Simulation summary

| crystal | symmetry | case | functional | volume [Å³/atom] | measured |
|---|---|---|---|---|---|
| MgHg2Hf3Ti3Ag3 | Cmm2, No. 35 | -0.5% axial strain in the [010] direction | PBEsol | 18.6 | - |
| Pt7In3 | C2/m, No. 12 | +1.6% axial strain in the [010] direction | PBEsol | 16.3 | - |
| ZrTi2V6 | C2/m, No. 12 | - | PBEsol | 14.6 | - |
| BaAl2O4 | P6322, No. 182 | +1.2% axial strain in the [0001] direction | PBEsol | 14.9 | unstrained BaAl2O4 (P6322): volume 14.88 Å³/atom (diffraction) |
| V2Ta3Nb2C7 | R3m, No. 160 | +1.6% axial strain in the [0001] direction | PET-OMAD-S (machine-learned potential) | 10.4 | - |
| Tl2CdPbS4 | P42/mcm | - | r²SCAN | 25.3 | - |
| HgI2 | R-3m, No. 166 | - | optB88-vdW | 38.2 | HgI2 (P42/nmc): volume 39.46 Å³/atom (diffraction) |
| BaYLiS3 | P21/m, No. 11 | - | PBEsol | 23.9 | - |